- LaRhAs (space group P-6m2): DFT-r2SCAN mean atomic volume 22.1 A^3/atom; vs measured: LaRhAs (I41md): volume = 21.84 Å³/atom (diffraction)
- tetragonal titanium nickel arsenide TiNi₄As₂ (space group P4₂/mnm): DFT-r2SCAN mean atomic volume 12.7 A^3/atom
- monoclinic strontium tin silicide SrSnSi (space group C2/m): DFT-r2SCAN mean atomic volume 28.9 A^3/atom
- rhombohedral NaIn(CO₃)₂ (space group R3̄): DFT-r2SCAN mean atomic volume 11.2 A^3/atom
- cubic Ca-La-Co compound CaLa₃Co (space group Pm3̄m): DFT-r2SCAN mean atomic volume 34.9 A^3/atom
- K4Sc3PaTe8 (space group R-3m): r²SCAN+rVV10 mean atomic volume 33.0 A^3/atom
- cubic Sc-Hf-Rh-Pt compound ScHfRhPt (space group F4̄3m): DFT-r2SCAN mean atomic volume 17.5 A^3/atom
- L21 Ni₂FeGa: DFT-r2SCAN mean atomic volume 11.6 A^3/atom
- L12 MnNi₃ (space group Pm3̄m): DFT-r2SCAN mean atomic volume 11.2 A^3/atom; vs measured: volume = 11.60 Å³/atom (diffraction)
- monoclinic Y₆P₅F (space group C2/m): DFT-r2SCAN mean atomic volume 22.0 A^3/atom
- CuZnP2O7 (space group P-1): DFT-r2SCAN mean atomic volume 10.8 A^3/atom
- monoclinic Y-Mg-Ni compound Y₃MgNi (space group P2₁/m): DFT-r2SCAN mean atomic volume 26.8 A^3/atom
- monoclinic strontium lanthanum gallium oxide Sr₂LaGa₁₁O₂₀ (space group Cm): DFT-r2SCAN mean atomic volume 12.7 A^3/atom
- orthorhombic thallium copper manganese sulfide Tl₂CuMnS₄ (space group Fddd): DFT-r2SCAN mean atomic volume 24.3 A^3/atom
- tetragonal hafnium gallium germanide Hf₄GaGe₇ (space group I4̄m2): DFT-r2SCAN mean atomic volume 17.7 A^3/atom
- rhombohedral Na₂Sr(CO₃)₂ (space group R3̄): DFT-r2SCAN mean atomic volume 12.8 A^3/atom
- tetragonal Ir-Ta-Ga compound Ir₂TaGa (space group I4/mmm): DFT-r2SCAN mean atomic volume 15.0 A^3/atom
- monoclinic lanthanum rhodium antimonide LaRh₃Sb₂ (space group C2/m): DFT-r2SCAN mean atomic volume 20.1 A^3/atom
- tetragonal Ni₅SiAs (space group P4/mmm): DFT-r2SCAN mean atomic volume 11.6 A^3/atom
- orthorhombic rubidium sodium silver bromide RbNa₂AgBr₄ (space group Cmcm): r²SCAN+rVV10 mean atomic volume 29.5 A^3/atom
- La6Ge2TeSe3 (space group C2/m): r²SCAN+rVV10 mean atomic volume 30.1 A^3/atom
- monoclinic K₃CdB₅O₁₀ (space group P2₁/c): DFT-r2SCAN mean atomic volume 13.5 A^3/atom; vs measured: volume = 13.75 Å³/atom (296 K, diffraction)
- tetragonal sodium lutetium molybdenum oxide Na₅LuMo₄O₁₆ (space group I4₁/a): DFT-r2SCAN mean atomic volume 13.9 A^3/atom; vs measured: volume = 14.04 Å³/atom (diffraction)
- orthorhombic Sc-Ni-Cu compound Sc₆NiCu₅ (space group Cmmm): DFT-r2SCAN mean atomic volume 16.7 A^3/atom